Simulation summary

trigonal Be₃PbS₃Se (P3m1, no. 156); DFT (PBEsol); V/N: 18.5 Å³/atom
hexagonal lithium niobite (LiNbO₂) (P6₃/mmc, no. 194), +0.8% biaxial strain parallel to (112̄0); DFT (PBEsol); V/N: 9.5 Å³/atom; vs lab value: unstrained LiNbO2 (P63/mmc): volume 9.66 Å³/atom (diffraction)
PtGaSi (P4/nmm); SevenNet-0 (machine-learned potential) (remark: doubtful: it relaxed to a cell whose proportions differ from the given one's by over 8%); V/N: 17.0 Å³/atom
rhombohedral GeSbTe₃ (R3m, no. 160); rVV10; V/N: 31.8 Å³/atom
Hf2VIn (P4/mmm); optB86b-vdW; V/N: 19.5 Å³/atom
tetragonal CoNi₂AgAl₄ (P4/mmm, no. 123); SevenNet-0 (machine-learned potential); V/N: 13.0 Å³/atom
hexagonal RuCo₅ (P6̄2m, no. 189); PET-OMat-S (machine-learned potential); V/N: 11.2 Å³/atom
hexagonal RbZnP (P6̄m2, no. 187); PET-OMat-S (machine-learned potential); V/N: 27.0 Å³/atom